Simulation summary

crystal; space group; case; experiment; theory; remark; result
lanthanum nickel borocarbide; I4/mmm; -; -; PET-OMat-S (machine-learned potential); -; softest optical mode frequency at q = 0 (negative if unstable) 152.5 cm⁻¹
M-type lutetium orthotantalate; C2/c; uniaxial strain ∥ [001]: -1.5%; unstrained LuTaO4 (P2/c): volume 11.92 Å³/atom (diffraction); r²SCAN+rVV10; -; mean atomic volume 11.6 Å3/atom
Cr1 N4 Ru3 Ta4; I4mm; -; -; DFT-PBEsol; -; mean atomic volume 11.5 Å3/atom
Hf3 N4 V1; Pmm2; -; -; HSE03+SOC; -; average DOS within approximately ±0.2 eV of the Fermi level 0.371 states/eV per atom
ordered Zn0.5Cd0.5P2; Pc; -; -; DFT-PBEsol; -; "direction-averaged optical dielectric constant 10.27; zero-frequency electronic refractive index (directional average) 3.204"
NiCu5Sn2; Amm2; -; -; DFT-PBEsol; -; "D_calc 9.415 g/cc; avg. NN distance rNN 2.567 Å; lattice constant a 4.274 Å; b lattice parameter 5.359 Å; length of lattice vector c 9.452 Å; ⟨dNN⟩ (Ni site, 12-fold coordination) 2.665 Å"
Bi1 Ir1 Zr1; F-43m; -; -; DFT-PBEsol; -; electron band mass 0.08 m_e
F1 Na3 Te1; Pm-3m; -2.4% biaxial strain parallel to (001); -; DFT-PBEsol; -; softest optical mode frequency at q = 0 (negative if unstable) 111.3 cm⁻¹
B19 MoRh; -; uniaxial strain ∥ [010]: +2.4%; -; WC; -; mean atomic volume 14.6 Å3/atom
Ba2 O3 Zn1; C2/c; -; -; DFT (r2SCAN); -; E_form -2.46 eV/atom
C1 Ge3 Pb1 Si2 Sn1; Cm; -; -; DFT-PBEsol; -; average DOS within approximately ±0.2 eV of the Fermi level 0.119 states/eV per atom
W2V3MoCr2; I4mm; -; -; DFT-PBEsol; -; "polycrystalline longitudinal sound velocity 5.947 km/s; polycrystalline transverse sound velocity 3.010 km/s; Debye temperature from elastic constants 422.2 K"
F6 Pd1 Sn1; R-3; +0.75% biaxial strain parallel to (0001); -; PET-MAD-S 1.6 (machine-learned potential); -; mean atomic volume 14.3 Å3/atom
Hf1 Pd1 Ta1 Ti1; P4mm; -; -; DFT-PBEsol; -; "elastic tensor component C13 138.7 GPa; elastic tensor component C33 190.8 GPa; elastic tensor component C44 79.17 GPa; directionally averaged bare plasma frequency 5.178 eV; ab-plane unscreened plasma frequency 5.717 eV; orientationally averaged ρλ figure of merit 8.635 10⁻¹⁶ Ω m²"
Mg1 O3 Pt1; Cmcm; -; -; DFT (r2SCAN); -; "D_calc 8.748 g/cc; avg. NN distance rNN 2.021 Å; lattice constant a 3.028 Å; b lattice parameter 9.504 Å; length of lattice vector c 7.055 Å; ⟨dNN⟩ (Mg site, 8-fold coordination) 2.270 Å"
LaAu5F8; I-4m2; on the lattice of LaAg5F8; -; DFT-PBEsol; -; theoretical Eg^dir 0.652 eV
Al4 As4 Ga2 N1 P1; Cm; under +3% shear between [001] and [010]; -; hybrid DFT (HSE06); -; theoretical band-gap energy 1.06 eV
CdCuO2; I-42d; -; -; DFT (r2SCAN); -; softest optical mode frequency at q = 0 (negative if unstable) -104.9 cm⁻¹
Ni2 Si1 Ti1; Fm-3m; -; -; r²SCAN+rVV10; -; "average DOS within approximately ±0.2 eV of the Fermi level 0.575 states/eV per atom; ⟨vF⟩ 3.223 10⁵ m/s"
IrBiS; Pca21; -; -; DFT (r2SCAN); -; directionally averaged hole effective mass (harmonic mean) 0.478 m_e
Cd1 H6 Ir1 Li1; F-43m; -; -; BLYP+D3(BJ)+SOC; -; softest optical mode frequency at q = 0 (negative if unstable) -305.9 cm⁻¹
Pt2 Sr1 Zn3; P6/mmm; -; -; SevenNet-l3i5 (machine-learned potential); -; E_form -0.64 eV/atom
ordered CdS0.25Se0.75; P-4m2; -; -; PET-OMAD-S (machine-learned potential); without LO-TO splitting; ω_max(Γ) 255 cm⁻¹
C4 Ti1 V3; Pmm2; -; -; hybrid DFT (HSE06); -; E_form -0.08 eV/atom